First-principles data

formula, space group, system, method, remark, result, experimental value
CsCl-type MnHg, Pm-3m, -, PBEsol, not the ground state, formation energy 0.33 eV/atom, formation enthalpy = -1 kcal/mol
orthorhombic AuLa₄LiO₈, "Cmmm, no. 65", -, SevenNet-0+D3(BJ) (machine-learned potential), -, formation energy -2.72 eV/atom, -
monoclinic SSe₂TeZn₄, "Pm, no. 6", +0.75% biaxial strain in the (010) plane, PBEsol, -, longest distance from S to its first shell of neighbours 2.400 Å; strain normal to the (010) plane -0.544 %, -
rhombohedral CN₄Ti₄V, "R3m, no. 160", -0.5% uniaxial strain along [0001], PBE, -, lattice constant a 3.000 Å; lattice constant c 36.48 Å; density 5.440 g/cm³; mean distance to the nearest neighbour 2.103 Å; shortest distance from C to its first shell of neighbours 2.071 Å; longest distance from C to its first shell of neighbours 2.118 Å, -
Sr2FeO3Cl, P4/nmm, -1.5% uniaxial strain along [110], PBEsol, -, mean transverse strain 0.448 %, -
MoSe₄W, -, 2D sheet, PBEsol, -, electron affinity 3.71 eV, -
trigonal AlBGa₂N₄, "P3m1, no. 156", -, PBEsol, -, lattice constant a 3.030 Å; lattice constant c 9.863 Å; density 4.939 g/cm³; mean distance to the nearest neighbour 1.783 Å, -
monoclinic Ge₄SSe₂Te, "Pm, no. 6", +1% uniaxial strain along [100], PBE0@PBE, -, computed smallest direct gap 1.821 eV, -
GeSiO4, Cmmm, +1% biaxial strain in the (100) plane, PBE, -, "energy relative to the unstrained cell 3.142 meV/atom; mean in-plane stress, positive in tension 6.052 GPa", -
tetragonal Hf₂RhV, "P4/mmm, no. 123", P4/mmm order with 33% unlike pairs, RPBE, -, density of states within about 0.4 eV of the Fermi level 1.054 states/eV per atom, -
trigonal AgCl₂Cs, "P3̄m1, no. 164", -, PBEsol, -, computed band gap 2.49 eV, "AgCl2Cs (Cmcm): optical gap = 4.38 eV (powder, indirect, microcrystals grown with NaCl additive (Na/Ag = 0.5), Tauc plot)"
CaCu5-type lanthanum pentanickel, "P6/mmm, no. 191", +1% biaxial strain in the (0001) plane, LDA, -, volume 13.4 Å³/atom, unstrained LaNi5 (P6/mmm): volume = 14.46 Å³/atom (diffraction)